compound, space group, case, functional, remark, result, experimental value
Cr5Al2CN2, R-3m, on the lattice of Ti5Al2CN2, r²SCAN, -, DOS near E_F (about ±0.2 eV) 0.494 states/eV per atom; spin polarization near E_F 32.40 %; maximum site-projected spin moment 2.756 μ_B, -
Fe1 Si1 Zr1, P4/nmm, -, optB88-vdW, -, DOS near E_F (about ±0.2 eV) 0.503 states/eV per atom, -
Co1 Ru4 Zr5, P4/mmm, -, vdW-DF, -, DOS near E_F (about ±0.2 eV) 0.484 states/eV per atom, -
ordered In0.75Ga0.25Lu, P4/mmm, -, WC, -, DOS near E_F (about ±0.2 eV) 0.725 states/eV per atom, -
Al2 B2 Cr1 Nb3, P3m1, -, LDA, -, DOS near E_F (about ±0.2 eV) 0.442 states/eV per atom, -
Gd2CuO4, I4/mmm, -0.8% uniaxial strain along [100], PBEsol, -, DOS near E_F (about ±0.2 eV) 0.111 states/eV per atom; spin polarization near E_F 11.29 %; maximum site-projected spin moment 6.772 μ_B; strain energy 0.540 meV per atom; uniaxial stress (tension positive) -1.587 GPa, -
Sc2PbSb, Cmcm, -, PBEsol, -, DOS near E_F (about ±0.2 eV) 0.422 states/eV per atom; VRH shear modulus G 32.02 GPa; VRH-averaged elastic modulus E 83.26 GPa; Poisson's ratio from the Hill-averaged bulk and shear moduli 0.300; v_L (polycrystal) 3.975 km/s; transverse acoustic velocity v_T in polycrystalline form 2.125 km/s, -
MgZr4In5, P4/mmm, -, r²SCAN, -, DOS near E_F (about ±0.2 eV) 0.517 states/eV per atom, -
Co1 Mo3 Rh4, Cmm2, -, PBEsol, -, DOS near E_F (about ±0.2 eV) 1.097 states/eV per atom; VRH shear modulus G 115.8 GPa; VRH-averaged elastic modulus E 305.4 GPa; Poisson's ratio from the Hill-averaged bulk and shear moduli 0.319; v_L (polycrystal) 6.179 km/s; transverse acoustic velocity v_T in polycrystalline form 3.185 km/s, -
Ge7C, P-43m, +0.8% biaxial strain in the (111) plane, TPSS, -, DOS near E_F (about ±0.2 eV) 0.086 states/eV per atom, -
Au6 In1 Sn2, C2/m, "[100], [010] shear strain component = +0.75%", PBEsol, -, DOS near E_F (about ±0.2 eV) 0.354 states/eV per atom; strain energy 0.092 meV per atom; stress in shear 0.190 GPa, -
Co3 Mo1 Pt3 Ti1, P-4m2, -, r²SCAN, -, DOS near E_F (about ±0.2 eV) 0.640 states/eV per atom; spin polarization near E_F -24.90 %; maximum site-projected spin moment 1.799 μ_B, -
Fe1 O6 Pb2 Ta1, P4/mmm, -1.2% isotropic strain within the (110) plane, r²SCAN+SOC, not the ground state, DOS near E_F (about ±0.2 eV) 0.100 states/eV per atom; maximum site-projected spin moment 4.075 μ_B; magnitude of the largest atomic orbital magnetic moment 0.026 μ_B, "unstrained Fe1 O6 Pb2 Ta1 (alloy, R3m): ordered moment = 3.08 μB (for Fe, 10 K, neutron powder diffraction)"
β′-CuZn, -, -, WC, -, DOS near E_F (about ±0.2 eV) 0.245 states/eV per atom; mean carrier speed at the Fermi energy 13.56 10⁵ m/s, -
Ga1 La1 Zn1, P63mc, -, HSE06, -, DOS near E_F (about ±0.2 eV) 0.098 states/eV per atom, -
Hf1 Sn2, Cmcm, "[001], [010] shear strain component = +3%", r²SCAN, -, DOS near E_F (about ±0.2 eV) 0.339 states/eV per atom; strain energy 3.336 meV per atom; stress in shear 1.514 GPa, -
Cu1 Rh1 Sn3, I4mm, -, r²SCAN, -, DOS near E_F (about ±0.2 eV) 0.545 states/eV per atom, -
Bi3 Ni1 Pt1, P21/m, "+1.5% strain along the [001] axis, no transverse cell relaxation", HSE12s, -, DOS near E_F (about ±0.2 eV) 0.412 states/eV per atom, -
hcp Al, P63/mmc, at 5 GPa, rSCAN, -, DOS near E_F (about ±0.2 eV) 0.375 states/eV per atom; mean carrier speed at the Fermi energy 15.10 10⁵ m/s, -
D1a WNi4, -, -3% isotropic strain within the (110) plane, r²SCAN, -, DOS near E_F (about ±0.2 eV) 0.799 states/eV per atom; strain energy 26.65 meV per atom; mean in-plane normal stress in the tension-positive convention -12.85 GPa, -
Hf1 Se2 Sn1 Te2, Cm, at the lattice parameters of HfTiSe2Te2, rVV10, -, DOS near E_F (about ±0.2 eV) 0.321 states/eV per atom; VRH shear modulus G 17.89 GPa; VRH-averaged elastic modulus E 47.58 GPa; Poisson's ratio from the Hill-averaged bulk and shear moduli 0.330, -
Ge4 Ir1 Pd2, P-1, under uniaxial strain of -2% in the [001] direction, PBEsol, doubtful: it relaxed to a cell whose proportions differ from the given one's by over 8%, DOS near E_F (about ±0.2 eV) 0.324 states/eV per atom; strain energy 3.793 meV per atom; uniaxial stress (tension positive) -3.376 GPa, -
Au1 Cu2 Ga1 S4, I-42m, +2% isotropic strain within the (001) plane, r²SCAN, -, DOS near E_F (about ±0.2 eV) 0.634 states/eV per atom; strain energy 2.886 meV per atom; mean in-plane normal stress in the tension-positive convention 1.308 GPa, -
MoTaS4, P-6m2, -, rVV10, -, DOS near E_F (about ±0.2 eV) 0.410 states/eV per atom, -
Ca1 In1 Sn4, Immm, at the lattice parameters of SrInSn4, SCAN+rVV10, -, DOS near E_F (about ±0.2 eV) 0.453 states/eV per atom, -
Nb, Im-3m, -1% uniaxial strain along [001], rev-vdW-DF2, -, DOS near E_F (about ±0.2 eV) 1.554 states/eV per atom; mean carrier speed at the Fermi energy 5.514 10⁵ m/s; strain energy 0.756 meV per atom; uniaxial stress (tension positive) -1.456 GPa, -
Pd1 V6 W1, I4/mmm, -, mBEEF, -, DOS near E_F (about ±0.2 eV) 0.807 states/eV per atom, -
C4 Hf1 Mo1 Nb2, C2/m, -, M06-SX, -, DOS near E_F (about ±0.2 eV) 0.267 states/eV per atom, -
Fe1 Mn1 Pt1 Ti1, Pmmm, under uniaxial strain of +1.2% in the [001] direction, r²SCAN, doubtful, DOS near E_F (about ±0.2 eV) 0.532 states/eV per atom; mean carrier speed at the Fermi energy 3.088 10⁵ m/s; spin polarization near E_F -71.67 %; maximum site-projected spin moment 3.647 μ_B; strain energy 0.440 meV per atom; uniaxial stress (tension positive) 1.195 GPa, -
Hf2 Se3, C2/m, at the lattice parameters of Hf2S3, r²SCAN, -, DOS near E_F (about ±0.2 eV) 0.379 states/eV per atom; VRH shear modulus G 63.41 GPa; VRH-averaged elastic modulus E 163.2 GPa; Poisson's ratio from the Hill-averaged bulk and shear moduli 0.287; v_L (polycrystal) 4.611 km/s; transverse acoustic velocity v_T in polycrystalline form 2.521 km/s, -
In1 Mg4 Pd3, P4/mmm, under uniaxial strain of +1.2% in the [001] direction, HLE17, -, DOS near E_F (about ±0.2 eV) 0.305 states/eV per atom, -
Co1 Cu4 Sr1, P-6m2, -, vdW-DF-cx, -, DOS near E_F (about ±0.2 eV) 0.877 states/eV per atom; spin polarization near E_F -64.83 %; maximum site-projected spin moment 1.010 μ_B, -